DFT results

monoclinic Sb₆STe₈ [C2/m, monoclinic], two-dimensional (2D) nanosheet, 1 monolayer by PET-OMat-S+D3(BJ) (machine-learned potential) -> formation energy per atom -0.07 eV/atom
orthorhombic IrNiGe₂ [Pmn2₁, orthorhombic] by DFT-PBE -> formation energy per atom -0.34 eV/atom
orthorhombic CaCdZn₂O₄ [Amm2, orthorhombic] by MACE-MPA-0 (machine-learned potential) -> formation energy per atom -1.77 eV/atom
orthorhombic germanium(II) selenide, two-dimensional (2D) nanosheet, 1 monolayer by PET-OMat-S (machine-learned potential) (remark: doubtful: it includes the strain energy of another functional's geometry) -> formation energy per atom -0.21 eV/atom
rhombohedral ordered Sc₀.₅In₀.₅N [R-3m, rhombohedral] by DFT (r2SCAN) -> formation energy per atom -1.05 eV/atom
cubic KTl₂Bi [Fm-3m, cubic] by PET-MAD-S 1.6 (machine-learned potential) -> formation energy per atom -0.24 eV/atom
GeSb2Te4 [R3m] by DFT (LDA) -> formation energy per atom -0.10 eV/atom; vs observed: GeSb2Te4 (phase not stated): formation enthalpy = -92 kJ/mol
tetragonal ThGe₂ (thorium digermanide) [I4₁/amd, tetragonal] by r2SCAN+SOC (remark: doubtful: it includes the strain energy of another functional's geometry) -> formation energy per atom -0.55 eV/atom
monoclinic Mn₃VIn₂B₄ [Cm, monoclinic] by SevenNet-0 (machine-learned potential) -> formation energy per atom -0.33 eV/atom
hexagonal germanium(IV) oxide by WC (remark: doubtful: it includes the strain energy of another functional's geometry) -> formation energy per atom -1.62 eV/atom; vs observed: formation enthalpy = -131.7 kcal/mol (quartz type)
fluorite-type platinum dialuminide by DFT (r2SCAN) (remark: doubtful: it includes the strain energy of another functional's geometry) -> formation energy per atom -0.95 eV/atom; vs observed: formation enthalpy = -252 kJ/mol (quoted from the de Boer and Pretorius compilations)
WMoSTe3 [Imm2] by PET-OMat-S (machine-learned potential) (remark: doubtful: it includes the strain energy of another functional's geometry) -> formation energy per atom -0.29 eV/atom
triclinic YScAl₂N₄ [P1, triclinic] by MACE-MPA-0 (machine-learned potential) -> formation energy per atom -1.37 eV/atom
Si2GeN4 [Imma] by rSCAN (remark: doubtful: it includes the strain energy of another functional's geometry) -> formation energy per atom -0.69 eV/atom
trigonal CdMg₅Se₆ [P3m1, trigonal] by SevenNet-0 (machine-learned potential) -> formation energy per atom -1.15 eV/atom
rhombohedral RuCuAl₄ [R-3m, rhombohedral] by DFT-PBE -> formation energy per atom -0.26 eV/atom
cubic NiPdCo₄S₈ [F-43m, cubic] by DFT (LDA) -> formation energy per atom -0.69 eV/atom
rock-salt strontium monosulfide by PBE+D3(BJ) -> formation energy per atom -2.36 eV/atom; vs observed: formation enthalpy = -452.7 kJ/mol, or -2.346 eV/atom (cubic, 298 K)
monoclinic YAgW₂O₈ [C2/m, monoclinic] by vdW-DF-cx -> formation energy per atom -2.46 eV/atom
rhombohedral LaAgF₄ [R-3m, rhombohedral] by PBEsol+D3(BJ) -> formation energy per atom -3.09 eV/atom
Rb4CaCd3Cl12 [Im-3m] by RPBE (remark: doubtful: it includes the strain energy of another functional's geometry) -> formation energy per atom -1.80 eV/atom
rhombohedral NaLiNb₂O₆ [R3, rhombohedral] by DFT (LDA) (remark: doubtful: it includes the strain energy of another functional's geometry) -> formation energy per atom -2.83 eV/atom
ordered Sb₂Se₁.₅Te₁.₅, two-dimensional (2D) nanosheet by PBEsol+D3(BJ) (remark: doubtful: it includes the strain energy of another functional's geometry) -> formation energy per atom -0.02 eV/atom
MgGeTi2O6 [R3] by DFT-PBEsol -> formation energy per atom -2.65 eV/atom
rhombohedral InGaS₃ [R32, rhombohedral] by DFT (LDA) -> formation energy per atom -0.68 eV/atom
trigonal In₂GaAsSb₂ [P3m1, trigonal] by PET-OMat-S (machine-learned potential) -> formation energy per atom -0.14 eV/atom
TaS2 [R-3m], sheet, 1 layer by PBE+D3(BJ) -> formation energy per atom -1.04 eV/atom
monoclinic RuNiSi₂ [P2₁, monoclinic] by DFT-PBE -> formation energy per atom -0.60 eV/atom
NaLiSn4As4 [P2/m] by PET-MAD-S 1.6 (machine-learned potential) -> formation energy per atom -0.28 eV/atom
Cs2PdPt2Se4 [Fmmm] by DFT-PBEsol -> formation energy per atom -0.71 eV/atom
orthorhombic CaZnCu₄O₆ [Pmm2, orthorhombic] by MACE-MPA-0 (machine-learned potential) -> formation energy per atom -1.20 eV/atom
orthorhombic Al₂In₂P₃As [Amm2, orthorhombic] by DFT-PBEsol -> formation energy per atom -0.36 eV/atom